DFT results

| Compound | Symmetry | Theory | Result | expt. |
|---|---|---|---|---|
| indium(II) selenide (InSe) | Pnnm, orthorhombic | r2SCAN+rVV10 | electron DOS mass 0.41 m₀; m*<sub>e</sub> along the lightest axis 0.11 m₀; electron effective mass in the heaviest direction 0.44 m₀; CB to CB+1 separation ΔE at the CBM k-point 1.24 eV; m*<sub>DOS</sub>,h 0.62 m₀; minimum eigenvalue of the hole effective-mass tensor 0.26 m₀ | InSe (3-layer polytype, R3m): hole mass 0.73 m_e (in the basal plane, photoluminescence of acceptor levels); InSe (phase not stated): electron mass 0.143 m_e |
| In<sub>2</sub>SrP<sub>2</sub> | P6<sub>3</sub>/mmc, hexagonal | r2SCAN+rVV10 | electron DOS mass 0.11 m₀; m*<sub>e</sub> along the lightest axis 0.09 m₀; electron effective mass in the heaviest direction 0.14 m₀; CB to CB+1 separation ΔE at the CBM k-point 0.79 eV; m*<sub>DOS</sub>,h 0.30 m₀; minimum eigenvalue of the hole effective-mass tensor 0.08 m₀ | - |
| MgZnO<sub>4</sub>H<sub>4</sub> | P-3m1, trigonal | r2SCAN+rVV10 | electron DOS mass 0.42 m₀; m*<sub>e</sub> along the lightest axis 0.38 m₀; electron effective mass in the heaviest direction 0.53 m₀; CB to CB+1 separation ΔE at the CBM k-point 2.26 eV; m*<sub>DOS</sub>,h 12.47 m₀; minimum eigenvalue of the hole effective-mass tensor 2.17 m₀ | - |
| wolframite-type magnesium wolframate | - | r2SCAN meta-GGA | electron DOS mass 2.77 m₀; m*<sub>e</sub> along the lightest axis 1.93 m₀; electron effective mass in the heaviest direction 5.77 m₀; CB to CB+1 separation ΔE at the CBM k-point 0.57 eV; m*<sub>DOS</sub>,h 7.27 m₀; minimum eigenvalue of the hole effective-mass tensor 2.26 m₀ | - |
| beta-bismuth orthoarsenate | - | r2SCAN meta-GGA | electron DOS mass 1.59 m₀; m*<sub>e</sub> along the lightest axis 0.56 m₀; electron effective mass in the heaviest direction 0.70 m₀; CB to CB+1 separation ΔE at the CBM k-point 1.48 eV; m*<sub>DOS</sub>,h 3.01 m₀; minimum eigenvalue of the hole effective-mass tensor 1.18 m₀ | - |
| Al<sub>2</sub>HgO<sub>4</sub> | Fd-3m, cubic | r2SCAN meta-GGA | electron DOS mass 0.26 m₀; m*<sub>e</sub> along the lightest axis 0.27 m₀; electron effective mass in the heaviest direction 0.27 m₀; CB to CB+1 separation ΔE at the CBM k-point 3.00 eV; m*<sub>DOS</sub>,h 5.45 m₀; minimum eigenvalue of the hole effective-mass tensor 1.16 m₀ | - |
| Mg3Ga4Se9 | P-3m1 | r2SCAN+rVV10 | electron DOS mass 0.16 m₀; m*<sub>e</sub> along the lightest axis 0.13 m₀; electron effective mass in the heaviest direction 0.26 m₀; CB to CB+1 separation ΔE at the CBM k-point 0.36 eV; m*<sub>DOS</sub>,h 4.21 m₀; minimum eigenvalue of the hole effective-mass tensor 1.52 m₀ | - |
| orthorhombic germanium(II) selenide | - | r2SCAN+rVV10 | electron DOS mass 0.66 m₀; m*<sub>e</sub> along the lightest axis 0.10 m₀; electron effective mass in the heaviest direction 1.30 m₀; CB to CB+1 separation ΔE at the CBM k-point 1.65 eV; m*<sub>DOS</sub>,h 1.32 m₀; minimum eigenvalue of the hole effective-mass tensor 0.70 m₀ | - |
| CaYAlO4 | I4mm | r2SCAN meta-GGA | electron DOS mass 0.60 m₀; m*<sub>e</sub> along the lightest axis 0.55 m₀; electron effective mass in the heaviest direction 0.75 m₀; CB to CB+1 separation ΔE at the CBM k-point 1.60 eV; m*<sub>DOS</sub>,h 3.21 m₀; minimum eigenvalue of the hole effective-mass tensor 0.81 m₀ | - |
| CsCd4As2I3 | C2 | r2SCAN+rVV10 | electron DOS mass 0.12 m₀; m*<sub>e</sub> along the lightest axis 0.11 m₀; electron effective mass in the heaviest direction 0.15 m₀; CB to CB+1 separation ΔE at the CBM k-point 2.42 eV; m*<sub>DOS</sub>,h 1.50 m₀; minimum eigenvalue of the hole effective-mass tensor 0.68 m₀ | - |
| aurous chloride (AuCl) | Cmme, orthorhombic | r2SCAN meta-GGA | electron DOS mass 1.51 m₀; m*<sub>e</sub> along the lightest axis 0.67 m₀; electron effective mass in the heaviest direction 1.87 m₀; CB to CB+1 separation ΔE at the CBM k-point 1.28 eV; m*<sub>DOS</sub>,h 0.68 m₀; minimum eigenvalue of the hole effective-mass tensor 0.41 m₀ | - |
| Cu<sub>2</sub>BaS<sub>2</sub> | I4/mmm, tetragonal | r2SCAN meta-GGA | electron DOS mass 0.48 m₀; m*<sub>e</sub> along the lightest axis 0.23 m₀; electron effective mass in the heaviest direction 2.89 m₀; CB to CB+1 separation ΔE at the CBM k-point 1.22 eV; m*<sub>DOS</sub>,h 3.92 m₀; minimum eigenvalue of the hole effective-mass tensor 1.19 m₀ | - |
| La2GeI2 | P-3m1 | r2SCAN+rVV10 | electron DOS mass 1.22 m₀; m*<sub>e</sub> along the lightest axis 0.31 m₀; electron effective mass in the heaviest direction 1.20 m₀; CB to CB+1 separation ΔE at the CBM k-point 1.83 eV; m*<sub>DOS</sub>,h 6.71 m₀; minimum eigenvalue of the hole effective-mass tensor 0.86 m₀ | - |
| Sn<sub>2</sub>HfO<sub>4</sub> | P2<sub>1</sub>/c, monoclinic | r2SCAN meta-GGA | electron DOS mass 0.92 m₀; m*<sub>e</sub> along the lightest axis 0.28 m₀; electron effective mass in the heaviest direction 1.98 m₀; CB to CB+1 separation ΔE at the CBM k-point 1.34 eV; m*<sub>DOS</sub>,h 1.30 m₀; minimum eigenvalue of the hole effective-mass tensor 0.48 m₀ | - |
| Tl₂ZrSnS₄ | #15 | r2SCAN meta-GGA | electron DOS mass 0.37 m₀; m*<sub>e</sub> along the lightest axis 0.23 m₀; electron effective mass in the heaviest direction 0.52 m₀; CB to CB+1 separation ΔE at the CBM k-point 0.62 eV; m*<sub>DOS</sub>,h 2.46 m₀; minimum eigenvalue of the hole effective-mass tensor 0.42 m₀ | - |
| AsTeI | P3m1, trigonal | r2SCAN+D4 | electron DOS mass 0.97 m₀; closest approach in energy of the next band to the lowest conduction band in the vicinity of the CBM 0.34 eV; m*<sub>e</sub> along the lightest axis 0.51 m₀; electron effective mass in the heaviest direction 0.82 m₀; CB to CB+1 separation ΔE at the CBM k-point 0.38 eV; m*<sub>DOS</sub>,h 3.38 m₀ | - |
| Ca<sub>3</sub>Sb<sub>2</sub>I<sub>6</sub> | R-3m, rhombohedral | r2SCAN meta-GGA | electron DOS mass 0.31 m₀; m*<sub>e</sub> along the lightest axis 0.11 m₀; CB to CB+1 separation ΔE at the CBM k-point 1.29 eV; m*<sub>DOS</sub>,h 2.06 m₀; minimum eigenvalue of the hole effective-mass tensor 1.75 m₀; vertical energy spacing from the valence band edge to the next band below 0.85 eV | - |
| SnMnCs<sub>2</sub>Cl<sub>6</sub> | P4/mmm, tetragonal | r2SCAN+rVV10 | electron DOS mass 0.67 m₀; m*<sub>e</sub> along the lightest axis 0.38 m₀; electron effective mass in the heaviest direction 0.93 m₀; CB to CB+1 separation ΔE at the CBM k-point 0.16 eV; m*<sub>DOS</sub>,h 0.37 m₀; minimum eigenvalue of the hole effective-mass tensor 0.12 m₀ | - |
| zinc blende boron monophosphide | - | r2SCAN meta-GGA | electron DOS mass 1.357 m₀; m*<sub>e</sub> along the lightest axis 0.32 m₀; electron effective mass in the heaviest direction 0.32 m₀; CB to CB+1 separation ΔE at the CBM k-point 1.04 eV; m*<sub>DOS</sub>,h 1.201 m₀; minimum eigenvalue of the hole effective-mass tensor 0.35 m₀ | electron mass 0.67 m_e (zincblende, 300 K) |
| Bi<sub>2</sub>TlKS<sub>4</sub> | P2/m, monoclinic | r2SCAN+rVV10 | electron DOS mass 0.23 m₀; m*<sub>e</sub> along the lightest axis 0.19 m₀; electron effective mass in the heaviest direction 0.40 m₀; CB to CB+1 separation ΔE at the CBM k-point 0.55 eV; m*<sub>DOS</sub>,h 0.23 m₀; minimum eigenvalue of the hole effective-mass tensor 0.23 m₀ | - |
| Cu3GaTe2I2 | P-4m2 | r2SCAN+rVV10 | electron DOS mass 0.16 m₀; m*<sub>e</sub> along the lightest axis 0.16 m₀; electron effective mass in the heaviest direction 0.20 m₀; CB to CB+1 separation ΔE at the CBM k-point 1.04 eV; m*<sub>DOS</sub>,h 1.31 m₀; minimum eigenvalue of the hole effective-mass tensor 0.57 m₀ | - |
| Zn<sub>2</sub>CaAsP | P2/m, monoclinic | r2SCAN meta-GGA | electron DOS mass 0.50 m₀; m*<sub>e</sub> along the lightest axis 0.22 m₀; electron effective mass in the heaviest direction 1.27 m₀; CB to CB+1 separation ΔE at the CBM k-point 0.15 eV; m*<sub>DOS</sub>,h 0.55 m₀; minimum eigenvalue of the hole effective-mass tensor 0.28 m₀ | - |
| Ge<sub>2</sub>Te<sub>3</sub>Br<sub>4</sub> | P-3m1, trigonal | r2SCAN meta-GGA | electron DOS mass 0.37 m₀; m*<sub>e</sub> along the lightest axis 0.27 m₀; electron effective mass in the heaviest direction 1.14 m₀; CB to CB+1 separation ΔE at the CBM k-point 0.21 eV; m*<sub>DOS</sub>,h 4.02 m₀; minimum eigenvalue of the hole effective-mass tensor 0.47 m₀ | - |
| CuFeSe2 | I-42d | r2SCAN meta-GGA | electron DOS mass 2.15 m₀; m*<sub>e</sub> along the lightest axis 1.73 m₀; electron effective mass in the heaviest direction 1.97 m₀; CB to CB+1 separation ΔE at the CBM k-point 0.17 eV; m*<sub>DOS</sub>,h 1.37 m₀; minimum eigenvalue of the hole effective-mass tensor 0.67 m₀ | - |